First-principles data

MACE-MPA-0 (machine-learned potential) predicts that MnP-type IrSi (Pnma) (at 2.5 GPa) has a mean atomic volume of 14.2 Å³ per atom. Experimentally, IrSi (Pnma) at ambient pressure has a volume of 13.99 Å³/atom (diffraction).
DFT-r2SCAN predicts that γ-Ge3N4 (Fd-3m) (-1.5% biaxial strain in the (001) plane) has a mean atomic volume of 9.7 Å³ per atom.
WC predicts that ordered Sc0.75In0.25N (Pm-3m) (P = 20 GPa) has a mean atomic volume of 10.7 Å³ per atom.
DFT-PBEsol gives magnesium cobalt germanide (MgCo6Ge6) (P6/mmm) (under biaxial strain of +3% in the (0001) plane) a mean atomic volume of 13.3 Å³ per atom. Experiment gives unstrained MgCo6Ge6 (P6/mmm) a volume of 13.27 Å³/atom (diffraction).
Buckingham (force field) predicts that rutile TiO2 (P4_2/mnm) (under biaxial strain of -0.5% in the (001) plane) has a mean atomic volume of 10.1 Å³ per atom. Experiment gives unstrained TiO2 (P42/mnm) a volume of 10.41 Å³/atom (diffraction).
PET-OMat-S (machine-learned potential) predicts that intermetallic Fe3CoNi2 (C2/m) (-1% [001] uniaxial strain) has a mean atomic volume of 11.2 Å³ per atom.
DFT-PBEsol predicts that rock-salt LaS (Fm-3m) has a mean atomic volume of 24.4 Å³ per atom. In experiments on LaS (Fm-3m), the volume is 24.24 Å³/atom (diffraction).
SevenNet-0 (machine-learned potential) predicts that intermetallic MgAg4Sn (F-43m) has a mean atomic volume of 20.5 Å³ per atom.
PET-OMAD-S (machine-learned potential) predicts that antifluorite Li2Te (Fm-3m) (-3% [001] uniaxial strain) has a mean atomic volume of 22.0 Å³ per atom. When unstrained Li2Te (Fm-3m) is measured, the volume is 22.93 Å³/atom (diffraction).
DFT-PBEsol predicts that CuAu-ordered GaAs0.5Sb0.5 (P-4m2) (under biaxial strain of -2.4% in the (001) plane) has a mean atomic volume of 25.1 Å³ per atom.
Stillinger-Weber (force field) predicts that ordered Hg0.25Cd0.75S (Pm) (P = 4.5 GPa) has a mean atomic volume of 23.3 Å³ per atom.
EAM (force field) predicts that L12 Fe3Pt (Pm-3m) (P = 3 GPa) has a mean atomic volume of 11.7 Å³ per atom. As measured, Fe3Pt (Pm-3m) at ambient pressure has a volume of 12.97 Å³/atom (diffraction).
MACE-MPA-0 (machine-learned potential) predicts that MnPdCo2 (P4mm) has a mean atomic volume of 12.8 Å³ per atom.
GFN1-xTB (tight binding) gives gallium aluminum nitride (Ga5AlN6) (Cm) a mean atomic volume of 12.9 Å³ per atom.
AM05 gives tungsten nitride (W4N3) (I4/mmm) a mean atomic volume of 10.9 Å³ per atom.
SevenNet-l3i5 (machine-learned potential) gives ScCu2AlO4 (P-3m1) a mean atomic volume of 11.6 Å³ per atom.
LDA+U predicts that copper indium oxide (CuInO2) (R3m) (P = 1.5 GPa) has a mean atomic volume of 12.8 Å³ per atom. When CuInO2 (R-3m) at ambient pressure is measured, the volume is 13.60 Å³/atom (diffraction).
DFT-r2SCAN gives K2AuSbCl6 (Fm-3m) a mean atomic volume of 29.6 Å³ per atom.
PET-OMAD-S (machine-learned potential) gives Sr3Ru2O5Br2 (I4/mmm) (under biaxial strain of +3% in the (001) plane) a mean atomic volume of 16.7 Å³ per atom.
DFT-r2SCAN gives cubic perovskite BaZrO3 a mean atomic volume of 14.9 Å³ per atom. Measurements on it find a volume of 14.73 Å³/atom (diffraction).
DFT-PBEsol predicts that ordered AlAs0.25Sb0.75 (R3m) (under biaxial strain of +1% in the (0001) plane) has a mean atomic volume of 27.9 Å³ per atom.
MACE-MPA-0+D3(BJ) (machine-learned potential) gives trigonal Te (+0.75% [11-20] uniaxial strain) (remark: doubtful: it relaxed to a cell whose proportions differ from the given one's by over 8%) a mean atomic volume of 30.9 Å³ per atom. When unstrained Te (P3121) is measured, the volume is 33.94 Å³/atom (diffraction).
DFT-r2SCAN gives potassium gallium selenide (KGaSe2) (I-42d) (under biaxial strain of +2.4% in the (001) plane) a mean atomic volume of 29.2 Å³ per atom.
MACE-MPA-0 (machine-learned potential) predicts that yttrium indium aluminum nitride (YInAlN3) (P4mm) (P = 12 GPa) has a mean atomic volume of 11.7 Å³ per atom.
DFT-PBE predicts that lithium barium gallium fluoride (LiBaGaF6) (P-31c) has a mean atomic volume of 15.3 Å³ per atom.
DFT-PBEsol gives Fe3Co2Pt (P4/mmm) (-1.5% biaxial strain in the (001) plane) a mean atomic volume of 11.7 Å³ per atom.
DFT-PBE gives C15 LuFe2 (Fd-3m) (spins ferromagnetic) a mean atomic volume of 15.2 Å³ per atom.
DFT-PBE gives Zr2TiPtSi4 (Pm) (-1% biaxial strain in the (001) plane) a mean atomic volume of 16.8 Å³ per atom.
DFT-PBE predicts that BaPbTi2O6 (Amm2) has a mean atomic volume of 13.2 Å³ per atom.
optB88-vdW gives hcp Au (P6_3/mmc) a mean atomic volume of 18.5 Å³ per atom. Experimentally, Au (P63/mmc) has a volume of 17.77 Å³/atom (diffraction).
DFT-PBEsol gives intermetallic Mn3Sn (P6_3/mmc) a mean atomic volume of 13.2 Å³ per atom.
PET-OMat-S+D3(BJ) (machine-learned potential) gives ordered ZnS0.5Se0.5 (Pmc2_1) a mean atomic volume of 21.0 Å³ per atom.